Calculated properties

anti-Th3P4-type Gd4Sb3; r²SCAN+rVV10; average energy of a set of vacancies: 1.58 eV
orthorhombic La16Rh15In8B [Imm2]; GGA-PBEsol; average volume per atom: 22.5 Å3/atom
rhombohedral SrPb2SbAs [R3m]; rev-vdW-DF2; layer exfoliation energy: 28.0 meV/Å²
orthorhombic Cs2TcO3F3 [Cmc2_1]; r²SCAN+rVV10; average volume per atom: 18.0 Å3/atom
tetragonal RaO2 (001) [I4/mmm]; r²SCAN+rVV10; valence band maximum below the vacuum level: 4.40 eV
hcp Re [P6_3/mmc], spin-paired calculation; r²SCAN; crystal density: 21.06 g/cc; cohesive energy of the solid: 7.39 eV per atom; total density of states (TDOS) at EF: 0.709 per eV per atom; vs experiment: Re (P63/mmc): cohesive energy 8.03 eV per atom (0 K); Re (hcp, P63/mmc): density 21.02 g/cm³ (293 K)
rhombohedral Mg2Be17 [R-3m]; r²SCAN; E_f: 0.06 eV per atom
rhombohedral W2NiP4 [R-3m]; r²SCAN; net magnetic moment μ: 0.00 μ_B/atom
triclinic Ga5Al3GeO14 [P1]; GGA-PBEsol; crystal density: 5.59 g/cc; formation energy with respect to competing phases: 25 meV atom⁻¹
orthorhombic Hf3TaO6 (201) [Cmm2]; r²SCAN; surface energy per unit area: 1.41 J m⁻²
monoclinic Rh2Pt2AlGe3 [Pm]; r²SCAN; net magnetic moment μ: 0.00 μ_B/atom
perovskite ScVO3; r²SCAN+U; crystal density: 4.62 g/cc; formation energy with respect to competing phases: 35 meV atom⁻¹
K2MgO2 [Ibam]; r²SCAN; net magnetic moment μ: 0.00 μ_B/atom
tetragonal ZnCN2 [I-42d]; r²SCAN+rVV10; average volume per atom: 12.8 Å3/atom; vs experiment: volume 13.16 Å³/atom (293 K, diffraction)
monoclinic CaBi2O4 [C2/m]; G0W0@r²SCAN (with r²SCAN's spin-orbit coupling added); calculated min. direct gap (G0W0, incl. SOC): 3.49 eV; calculated G₀W₀+SOC gap difference Eg(direct) − Eg(fundamental): 0.32 eV
CaNi2O5 [P-1], face: (0 0 1); r²SCAN+U+rVV10; fraction of the Wulff shape covered by the predominant {hkl} family: 23 %; equilibrium crystal shape (ECS) flatness: 1.43; elongation of the Wulff polyhedron: 1.12; Wadell sphericity of the Wulff polyhedron: 0.89; A({001})/A_total from the Wulff construction: 23 %
trigonal BeSnN2 [P3m1]; r²SCAN+rVV10; average volume per atom: 10.3 Å3/atom
rhombohedral Rb3AuSe2 [R-3c]; r²SCAN+rVV10; G: 6 GPa; modulus of elasticity: 17 GPa
orthorhombic Co2IrPd4 [Amm2]; r²SCAN; average volume per atom: 13.8 Å3/atom
tetragonal Ni3CuZn4 [P4/mmm]; r²SCAN; average volume per atom: 11.8 Å3/atom
PbSc2O4 [Pnma]; r²SCAN; average volume per atom: 12.8 Å3/atom
cubic Ca3AgO [Pm-3m]; r²SCAN; E_f: -1.35 eV per atom
tetragonal ScPt5Pb2 [I4/mmm]; r²SCAN; E_f: -0.62 eV per atom
monoclinic LiLaCdTeO6 [Pc], O vacancy defect (v_{O}); the study of a defect in HSE06 (with r²SCAN's lattice and size correction); donor ionisation energy EC − ED calculated with HSE06: 1.95 eV; depth of the deepest CTL from the closest band edge (HSE06 hybrid functional): 1.95 eV
trigonal Fe12CN2 (11-21) [P312]; r²SCAN; surface energy per unit area: 2.03 J m⁻²
tetragonal Nb8NiBeSi2 [P422]; r²SCAN; net magnetic moment μ: 0.00 μ_B/atom
orthorhombic Li3VO4 [Pmn2_1], neutral O vacancy defect (Va_{O}); r²SCAN+U; M_tot(with vacancy) − M_tot(pristine): 0.00 μ_B
MgCoPt2 [P4/mmm]; r²SCAN; E_f: -0.50 eV per atom
hexagonal ScZrW2MoC5 [P6_3mc]; r²SCAN; average volume per atom: 11.1 Å3/atom
monoclinic VBO4 [C2/c]; r²SCAN; weighted surface energy γ̄ (Wulff shape): 0.30 J m⁻²; fraction of the Wulff shape covered by the predominant {hkl} family: 56 %; equilibrium crystal shape (ECS) flatness: 1.91; elongation of the Wulff polyhedron: 1.21; Wadell sphericity of the Wulff polyhedron: 0.81; E_form (5 nm NP): -2.444 eV per atom
monoclinic RbNaLiTlF6 [P2_1/c]; r²SCAN; net magnetic moment μ: 0.00 μ_B/atom
cubic Ti9Ir7N2 [Pm-3m]; r²SCAN; average volume per atom: 13.9 Å3/atom